ReUB3 (P6_3/mmc), +0.8% strain applied along the [11-20] axis by HSE06 -> cell volume per atom 11 Å³/atom; vs experiment: unstrained ReUB3 (P63/mmc): volume 11.40 Å³/atom (diffraction)
ZnWV (P3m1) by PBEsol -> cell volume per atom 14 Å³/atom